r²SCAN run on rutile WO₂ (P4₂/mnm) finished: bulk modulus = 317 GPa
MACE-MPA-0 (machine-learned potential) run on LiAgTaNbO₆ (R3) finished: bulk modulus = 102 GPa
PET-OMAD-S (machine-learned potential) run on Sc₃Y₂GaN₆ (R3) finished: bulk modulus = 147 GPa
PET-OMat-S (machine-learned potential) run on GaIn₄N₅ (R3m) finished: bulk modulus = 124 GPa
PET-MAD-S 1.6 (machine-learned potential) run on In₇N₄P₃ (R3m) finished: bulk modulus = 95 GPa
MACE-MPA-0 (machine-learned potential) run on CdMgSn₂O₆ (R3) finished: bulk modulus = 134 GPa
r²SCAN run on Nb3Se4 (P63/m), on the lattice of Nb3Te4 finished: bulk modulus = 12 GPa
GFN1-xTB (tight binding) run on Al₆P₅As (Cm) finished: bulk modulus = 69 GPa
PET-OMat-S (machine-learned potential) run on Cd₃Cu₃S₅Se (Cm) finished: bulk modulus = 61 GPa
MACE-MPA-0 (machine-learned potential) run on TiWO5 (Pmn21) finished: bulk modulus = 146 GPa
PET-OMat-S (machine-learned potential) run on In₂AlP₂Sb (Imm2) finished: bulk modulus = 54 GPa
SevenNet-0 (machine-learned potential) run on CoPdGeSi (Pmn2₁) (remark: doubtful: it relaxed to a cell whose proportions differ from the given one's by over 8%) finished: bulk modulus = 154 GPa
PBEsol run on Al2PAs (R3m) finished: bulk modulus = 76 GPa
PBEsol run on GeHfO₄ (Cmmm) finished: bulk modulus = 228 GPa; vs observed: GeHfO4 (I41/a): bulk modulus 242 GPa (high-pressure angle-dispersive powder X-ray diffraction)
PET-OMat-S (machine-learned potential) run on HfMoN₂ (P-6m2) finished: bulk modulus = 274 GPa
optB88-vdW run on AlP (F-43m), on the lattice of AlAs finished: bulk modulus = 47 GPa; vs observed: unstrained AlP (F-43m): bulk modulus 95 GPa
PBE+D3(BJ) run on In₄PN₃ (P-43m) finished: bulk modulus = 104 GPa
rev-vdW-DF2 run on HgCl2 (R-3m) finished: bulk modulus = 22 GPa
MACE-MPA-0 (machine-learned potential) run on Pd₆GeSi₂ (P-62m) finished: bulk modulus = 166 GPa
PET-OMat-S (machine-learned potential) run on fcc Mg finished: bulk modulus = 28 GPa; vs observed: Mg (hcp, P63/mmc): bulk modulus 36 GPa
MACE-MPA-0 (machine-learned potential) run on SnSi₂GeS₈ (P2) (remark: doubtful: it relaxed to a cell whose proportions differ from the given one's by over 8%) finished: bulk modulus = 7 GPa
SevenNet-l3i5 (machine-learned potential) run on Ba₃ZrSn₂O₉ (P-3m1) finished: bulk modulus = 145 GPa
LDA run on Sn₂CGe (P3m1) finished: bulk modulus = 81 GPa
PET-OMat-S (machine-learned potential) run on TaNb₂C₃ (C2/m) finished: bulk modulus = 285 GPa
MACE-MPA-0 (machine-learned potential) run on Sr3HfRuO7 (I4mm) finished: bulk modulus = 136 GPa
PBE run on GaAlAsSb (R3m) finished: bulk modulus = 52 GPa
MACE-MPA-0+D3(BJ) (machine-learned potential) run on BiSbSe3 (R3m) finished: bulk modulus = 36 GPa
PBEsol+SOC run on rock-salt NaCl (Fm-3m) finished: bulk modulus = 26 GPa; vs observed: bulk modulus 25 GPa (rocksalt, adiabatic)
PBE+D3(BJ) run on Mg2CdCl6 (C2/m) finished: bulk modulus = 22 GPa
MACE-MPA-0 (machine-learned potential) run on SrCaZr₂O₆ (Cmmm) finished: bulk modulus = 149 GPa
MACE-MPA-0 (machine-learned potential) run on CaIn₂Si₂O₈ (P-3c1) finished: bulk modulus = 83 GPa
rigid-ion Morse (force field) run on MgZnSiO₄ (I2₁2₁2₁) finished: bulk modulus = 130 GPa